Q: What does GGA-PBEsol give for LiMnPO4 in P-421m (remark: not the ground state)?
A: The density is 2.970 g/cm³, the mean distance to the nearest neighbour is 1.686 Å, the lattice constant a is 4.936 Å and the lattice constant c is 7.198 Å.
When LiMnPO4 (lithiophilite, olivine type, Pnma) is measured, the density is 3.44 g/cm³ (calculated from X-ray cell).

Q: What does GGA-PBEsol give for tetragonal Na1 Sb1 Te2 in P4/mmm?
A: The density is 5.671 g/cm³, the mean distance to the nearest neighbour is 3.052 Å, the lattice constant a is 4.381 Å, the lattice constant c is 6.103 Å and the shortest distance from Na to another atom is 3.052 Å.
Experimentally, Na1 Sb1 Te2 (cubic, Fm-3m) has a density of 5.24 g/cm³ (calculated from lattice parameters; quenched, metastable).

Task: estimate the GGA-PBE result for hexagonal Cr1 Sb1 in P6₃/mmc (started as wurtzite).
Answer: density 5.612 g/cm³, mean distance to the nearest neighbour 2.689 Å, lattice constant a 4.698 Å, lattice constant c 5.379 Å and shortest distance from Cr to another atom 2.689 Å
Experimentally, Cr1 Sb1 (hexagonal, P63/mmc) has a density of 7.11 g/cm³ (298 K).

Q: What does GGA-PBE give for hexagonal Mn1 Na2 O4 Zn1 in P6̄m2?
A: The density is 3.624 g/cm³, the mean distance to the nearest neighbour is 1.968 Å, the lattice constant a is 3.535 Å, the lattice constant c is 9.750 Å and the mean distance from the Mn site to its 2 nearest neighbours is 1.782 Å.

Q: What does GGA-PBEsol give for MgTiO3 in C2/c?
A: The density is 3.493 g/cm³, the mean distance to the nearest neighbour is 1.853 Å, the lattice constant a is 9.674 Å, the lattice constant b is 9.022 Å, the lattice constant c is 5.339 Å and the β of the conventional cell is 101.2 °.
Experiment gives MgTiO3 (R-3) a density of 3.91 g/cm³ (298 K).

Q: What does rev-vdW-DF2 give for WSbCl in P-6m2?
A: The density is 9.028 g/cm³, the mean distance to the nearest neighbour is 2.692 Å, the lattice constant a is 3.141 Å, the lattice constant c is 14.68 Å and the mean distance from the Sb site to its 3 nearest neighbours is 2.822 Å.

Task: estimate the r²SCAN result for tetragonal Al2 As1 P1 in P4̄m2.
Answer: density 3.068 g/cm³, mean distance to the nearest neighbour 2.400 Å, lattice constant a 3.940 Å, lattice constant c 5.573 Å and shortest distance from Al to another atom 2.387 Å

Q: What does PBE+D3(BJ) give for trigonal S4 Ti1 Zr1 in P3̄m1?
A: The density is 3.713 g/cm³, the mean distance to the nearest neighbour is 2.488 Å, the lattice constant a is 3.509 Å, the lattice constant c is 22.43 Å and the mean distance from the Ti site to its 6 nearest neighbours is 2.443 Å.

Task: estimate the GGA-PBE result for PtCu in P-6m2.
Answer: density 15.29 g/cm³, mean distance to the nearest neighbour 2.690 Å, lattice constant a 2.727 Å, lattice constant c 4.363 Å and mean distance from the Pt site to its 12 nearest neighbours 2.708 Å
In experiments on PtCu (rhombohedral mineral, R-3m), the density is 15.63 g/cm³ (calculated from X-ray cell).

Task: estimate the GGA-PBEsol result for tetragonal Al2 Ba1 O6 Sn1 in P4/mmm.
Answer: density 6.278 g/cm³, mean distance to the nearest neighbour 2.012 Å, lattice constant a 3.809 Å, lattice constant c 7.400 Å and mean distance from the Sn site to its 12 nearest neighbours 2.564 Å

Q: What does GGA-PBE give for rhombohedral Cd2 Ge1 O6 Si1 in R3?
A: The density is 6.183 g/cm³, the mean distance to the nearest neighbour is 1.914 Å, the lattice constant a is 5.072 Å, the lattice constant c is 15.24 Å and the mean distance from the Cd site to its 3 nearest neighbours is 2.214 Å.

Task: estimate the GGA-PBEsol result for trigonal C4 Ge3 Sn5 in P3m1.
Answer: density 6.317 g/cm³, mean distance to the nearest neighbour 2.135 Å, lattice constant a 3.467 Å, lattice constant c 21.71 Å and mean distance from the C site to its 4 nearest neighbours 2.070 Å

Task: estimate the GGA-PBEsol result for trigonal Pb1 Si11 in P3m1.
Answer: density 3.357 g/cm³, mean distance to the nearest neighbour 2.369 Å, lattice constant a 3.902 Å, lattice constant c 19.36 Å and mean distance from the Pb site to its 4 nearest neighbours 2.587 Å

Q: What does GGA-PBEsol give for tetragonal Cd1 Te2 Zn1 in P4̄m2?
A: The density is 5.853 g/cm³, the mean distance to the nearest neighbour is 2.678 Å, the lattice constant a is 4.417 Å, the lattice constant c is 6.297 Å and the mean distance from the Cd site to its 4 nearest neighbours is 2.785 Å.

Q: What does r²SCAN give for orthorhombic Hf1 O6 Pb1 Sr2 in Pmm2?
A: The density is 7.512 g/cm³, the mean distance to the nearest neighbour is 2.188 Å, the lattice constant a is 4.159 Å, the lattice constant b is 8.324 Å, the lattice constant c is 4.194 Å and the mean distance from the Pb site to its 6 nearest neighbours is 2.109 Å.

Task: estimate the GGA-PBE result for orthorhombic K2 S3 in Cmc2₁.
Answer: density 2.033 g/cm³, mean distance to the nearest neighbour 2.537 Å, lattice constant a 7.341 Å, lattice constant b 10.23 Å, lattice constant c 7.586 Å and mean distance from the K site to its first shell of neighbours 3.343 Å
In experiments on it, the density is 2.14 g/cm³ and a = 7.309, b = 9.914, c = 7.473 Å (diffraction, on the paper's own axes).